CdI2-type HfTe₂, isolated sheet, 1 layer thick by r²SCAN (remark: doubtful: it includes the strain energy of another functional's geometry) → formation energy per atom -0.97 eV per atom
Ru₂LaSiP in #42 by PBEsol+DMFT → largest lasting magnetic moment of any d shell in the paramagnetic regime 0.037 μ_B, highest instantaneous on-site magnetic moment of the d electrons 1.440 μ_B, quasiparticle mass renormalization 1.066
BaEu3H4Cl4 in I4mm by PET-OMat-S (machine-learned potential) → bulk elastic modulus 38 GPa
Li2Cu2TiS4 in I-42m, neutral Cu vacancy, 36-atom cell by r²SCAN (remark: doubtful) → net μ_spin per cell 0.334 μ_B, maximum atom-resolved spin moment 0.057 μ_B
Co2B in I4/mcm by PBEsol+DMFT → largest lasting magnetic moment of any d shell in the paramagnetic regime 0.435 μ_B, highest instantaneous on-site magnetic moment of the d electrons 1.483 μ_B, quasiparticle mass renormalization 1.745
NbBiBa₂O₆ (010) in #12, 9.0 Å slab by HSE → calculated smallest direct gap 1.635 eV [experiment: NbBiBa2O6 (double perovskite, R-3): smallest direct gap = 3.24 eV (film, UV-vis transmission and reflection)]
V₂Ba₂O₇ in #12, K substituting for Ba (K_Ba), substitution level 1/6 by GGA-PBEsol → calculated largest gap near E_F 3.317 eV, calculated E_LUMO − E_HOMO 0.000 eV [experiment: undoped V2Ba2O7 (P-1): band gap = 3.09 eV (powder, UV-visible absorption edge)]
Co2Ni7 in P-31m, (11-20) surface, 6.4 Å film by GGA-PBEsol → work function Φ 4.87 eV